First-principles data

cubic magnesium phosphide(111) [Pn3̄m] (13.8 Å thin film) was studied in HSE06@PBE, where its calculated lowest direct bandgap equals 2.059 eV. Measurements on bulk Mg3P2 (Ia-3) find a band gap of 1.6 eV (approximate value).

Within GGA-PBE, beta-TaNO is found to have a calculated lowest direct bandgap of 2.220 eV. When it is measured, the smallest direct gap is 2.67 eV (powder, optical).

rhombohedral MgZnSSe(112̄0) [R3m] (6.0 Å thin film) was studied in GGA-PBE, where its calculated lowest direct bandgap equals 2.461 eV.

orthorhombic InAl₂Sb₃(100) [Imm2] (6.7 Å thin film) was studied in r²SCAN, where its calculated lowest direct bandgap equals 0.815 eV.

orthorhombic bismuth(III) selenide [Pnma] was studied in HSE06@PBE, where its calculated lowest direct bandgap equals 1.446 eV. Measurements on Bi2Se3 (quintuple-layer structure, R-3m) find a band gap of 0.3 eV (ARPES).

Within LDA (VWN), a 2D form of alpha-stannous oxide [P4/nmm] (2L) is found to have a calculated lowest direct bandgap of 2.141 eV. Experiment gives bulk SnO (P4/nmm) a smallest direct gap of 2.5 eV.

A thin film exposing the (110) face of indium(III) phosphide (around 13 angstroms thick, outermost phosphorus swapped out for nitrogen) was studied in GGA-PBE, where its calculated lowest direct bandgap equals 0.160 eV.

Within GGA-PBEsol, tetragonal BVO(100) [P4/nbm] (8.4 Å thin film) is found to have a calculated lowest direct bandgap of 1.560 eV.